Computed values

KClF [I4/mmm] was studied in HSE06, where its lattice constant a equals 3.806 Å, its lattice constant c equals 18.93 Å, its density equals 2.266 g/cm³, its mean distance to the nearest neighbour equals 2.386 Å and its mean distance from K to its 5 nearest neighbours equals 2.686 Å. ordered RuCuZn1.5Cd0.5 [Fmmm] was studied in r2SCAN, where its lattice constant a equals 6.778 Å, its lattice constant b equals 7.903 Å, its lattice constant c equals 8.193 Å, its density equals 9.653 g/cm³, its mean distance to the nearest neighbour equals 2.603 Å and its shortest distance from Zn to its first shell of neighbours equals 2.603 Å. Within r2SCAN, Pb3SSe2 [P-3m1] is found to have a lattice constant a of 4.320 Å, a lattice constant c of 10.58 Å, a density of 7.882 g/cm³ and a mean distance to the nearest neighbour of 3.042 Å. Within r2SCAN, Ge2N2O [Cmc21] (-0.8% biaxial strain in the (001) plane) is found to have a lattice constant a of 9.255 Å, a lattice constant b of 5.728 Å, a lattice constant c of 5.131 Å, a density of 4.621 g/cm³, a mean distance to the nearest neighbour of 1.782 Å and a shortest distance from Ge to its first shell of neighbours of 1.755 Å. Experimentally, Ge2N2O (Cmc21) has a = 9.312, b = 5.755, c = 5.105 Å (diffraction, on the paper's own axes). Within HSE06, germanium disulphide (GeS2) [I-42d] (+1.5% biaxial strain in the (001) plane) is found to have a lattice constant a of 5.818 Å, a lattice constant c of 8.877 Å, a density of 3.023 g/cm³, a mean distance to the nearest neighbour of 2.227 Å, a shortest distance from Ge to its first shell of neighbours of 2.227 Å and a longest distance from Ge to its first shell of neighbours of 2.227 Å. In experiments on unstrained GeS2 (I-42d), a = 5.48, c = 9.143 Å (diffraction). In experiments on unstrained GeS2 (phase not stated), the density is 2.94 g/cm³ (287 K). Within r2SCAN, AlB4N5 [I-4] (at 6 GPa) is found to have a lattice constant a of 5.910 Å, a lattice constant c of 3.772 Å, a density of 3.535 g/cm³, a mean distance to the nearest neighbour of 1.589 Å, a shortest distance from N to its first shell of neighbours of 1.559 Å and a longest distance from N to its first shell of neighbours of 1.611 Å. Within r2SCAN, NiAs-type PtSn [P63/mmc] (+0.8% biaxial strain in the (11-20) plane) is found to have a lattice constant a of 4.151 Å, a lattice constant c of 5.521 Å, a density of 12.76 g/cm³, a mean distance to the nearest neighbour of 2.756 Å, a shortest distance from Sn to its first shell of neighbours of 2.756 Å and a longest distance from Sn to its first shell of neighbours of 2.758 Å. Measurements on unstrained PtSn (NiAs type, P63/mmc) find a = 4.1, c = 5.43 Å (composition may deviate from nominal). Measurements on unstrained PtSn (niggliite, nickeline group, P63/mmc) find a density of 13.18 g/cm³. K3Ag2AuCl6 [C2/m] was studied in PBEsol, where its lattice constant a equals 8.350 Å, its lattice constant b equals 14.38 Å, its lattice constant c equals 7.885 Å, its density equals 2.771 g/cm³, its mean distance to the nearest neighbour equals 2.488 Å and its β of the conventional cell equals 110.0 °. ordered ZrS0.5Se0.5Te [P3m1] (+1% uniaxial strain along [11-20]) was studied in r2SCAN+D3(BJ), where its lattice constant a equals 3.859 Å, its lattice constant c equals 12.81 Å, its density equals 5.485 g/cm³, its mean distance to the nearest neighbour equals 2.715 Å, its shortest distance from Zr to its first shell of neighbours equals 2.563 Å and its longest distance from Zr to its first shell of neighbours equals 2.911 Å. Within r2SCAN, TiVMo2N2 [Imm2] is found to have a lattice constant a of 4.200 Å, a lattice constant b of 4.204 Å, a lattice constant c of 7.772 Å, a density of 7.712 g/cm³ and a mean distance to the nearest neighbour of 2.066 Å. ordered MgSe0.125S0.125Te0.75 [Pm] was studied in r2SCAN, where its lattice constant a equals 7.243 Å, its lattice constant b equals 8.925 Å, its lattice constant c equals 7.722 Å, its density equals 3.563 g/cm³, its mean distance to the nearest neighbour equals 2.628 Å and its β of the conventional cell equals 90.01 °. Within HSE06, LiCuGa2Se2S2 [C2] (-2.4% biaxial strain in the (010) plane) is found to have a lattice constant a of 7.652 Å, a lattice constant b of 11.04 Å, a lattice constant c of 5.397 Å, a density of 4.375 g/cm³, a mean distance to the nearest neighbour of 2.334 Å and a shortest distance from Ga to its first shell of neighbours of 2.300 Å.